Calculated properties

| Crystal | Space group | System | measured | Theory | Remark | Result |
|---|---|---|---|---|---|---|
| Bi2GeO5 | Cmc2_1 | +2% equibiaxial strain in (100), other strain components zero | - | r2SCAN | - | mean nearest-neighbor separation 1.957 Å; shortest bond length from O to its first coordination sphere 1.740 Å; largest O–ligand distance in the first coordination shell 2.817 Å |
| ScGaWO6 | P-31c | - | - | r2SCAN | - | B0 184 GPa |
| Pd7Ge4 | Imm2 | - | - | r2SCAN | - | near-Fermi-level density of states (DOS, window half-width ≈ 0.4 eV) 0.322 states/eV per atom |
| LuSF | R-3m | shear strain of +3.38% between the [0001] and [11-20] directions | - | HSE06 | - | calculated Eg 3.3 eV |
| C4H12CuN2O4 | P2_1/c | pressurized to 0.5 GPa | - | HSE06+D3 | - | volumetric strain -2.515 % |
| MnFe3 | Pmma | - | - | LDA | doubtful: it includes the strain energy of another functional's geometry | E − E(Fm-3m ordering) -10.15 meV per atom |
| Sc2ZnGeO5 | P3m1 | - | - | rev-vdW-DF2 | - | formation energy from the elements -2.5 eV/atom |
| C7H7NO3S | P-1 | - | - | r2SCAN+D3(BJ) | - | calculated minimum direct band gap 2.003 eV |
| ZrSn2Se6 | P-3m1 | - | - | rev-vdW-DF2 | - | formation energy from the elements -0.7 eV/atom |
| cubic BaSnO3 | Pm-3m | at 2 GPa | BaSnO3 (Pm-3m): transverse speed of sound = 3.81 km/s (at 95% of the theoretical density, at room temperature, by ultrasonic pulse-echo, on a sintered polycrystal); BaSnO3 (Pm-3m) at ambient pressure: longitudinal speed of sound = 6373 m/s (ceramic, 95% dense, ultrasonic pulse-echo), Debye temperature = 522 K (ceramic, from elastic constants, 95% dense, ultrasonic pulse-echo) | r2SCAN | - | longitudinal sound velocity vl (polycrystalline) 6.552 km/s; transverse acoustic velocity vT in polycrystalline form 3.838 km/s; Debye temperature from elastic wave velocities 526.0 K |
| CrRh3 | Pm-3m | +2.4% uniaxial strain along [111] | - | r2SCAN | - | near-Fermi-level density of states (DOS, window half-width ≈ 0.2 eV) 1.019 states/eV per atom; mean Fermi velocity ⟨vF⟩ 4.925 10⁵ m/s; spin polarisation near the Fermi level 23.84 %; highest spin moment of any atom 2.950 μ_B; elastic strain energy 9.888 meV per atom; stress along the uniaxial loading direction (positive for tension) 9.564 GPa |
| CuZnO2 | P3m1 | - | - | SevenNet-l3i5 (machine-learned potential) | - | V/N 12 Å³/atom |
| ordered In2.5Ga0.5Se4 | I-4 | - | - | MACE-MPA-0 (machine-learned potential) | - | V/N 28 Å³/atom |
| tetragonal BaTiO3 | P4mm | -2.4% uniaxial strain along [110] | unstrained BaTiO3 (P4mm): volume = 12.86 Å³/atom (diffraction) | LDA | - | V/N 12 Å³/atom |
| Mn2CrTe6 | C2/m | - | - | PBEsol+DMFT | - | maximum long-time d-shell magnetic moment in the paramagnetic phase 3.240 μ_B; maximum instantaneous local moment of a d shell 3.452 μ_B |
| ordered Cd0.5Zn0.5S0.5Se0.5 | R3m | shear strain of +3.38% between the [1-100] and [0001] directions | - | PBEsol | - | CBM effective mass 0.10 m₀ |